First-principles data

According to r2SCANh, Al6Si5 in R-3c (on the lattice of Al6Ge5) has a calculated minimum direct energy gap of 1.317 eV. According to HISS, CaPdP2O6 in R3 has a calculated minimum direct energy gap of 3.726 eV. According to r²SCAN, Zn4SSeTe2 in Cm (ε = +3% along [010], all other strain components zero) has a calculated minimum direct energy gap of 0.804 eV. At the r2SCAN+D3(BJ) level, 1T-HfSe2 in P-3m1 (+1.2% shear strain between [1-100] and [11-20]) shows a calculated minimum direct energy gap of 1.701 eV. In the lab, unstrained HfSe2 (1T, P-3m1) shows a smallest direct gap of 2.02 eV (reflectivity). At the HISS+SOC level, KSnH in P2_1/m shows a calculated minimum direct energy gap of 0.987 eV and a hole conductivity effective mass (directional harmonic mean) of 0.409 m₀. According to HSE, Ga3B4P7 in I-4m2 (under 3 GPa pressure) has a calculated minimum direct energy gap of 1.048 eV. At the LAK level, Ba2ScTaO6 in P4/mmm shows a calculated minimum direct energy gap of 3.594 eV. Measurements on Ba2ScTaO6 (Fm-3m) find a band gap of 4.66 eV (powder, diffuse reflectance). At the GW (G₀W₀@HSE06) level, calcite calcium carbonate (+2.25% (10-10) biaxial strain, out-of-plane dimension fixed) shows a calculated minimum direct energy gap of 8.770 eV.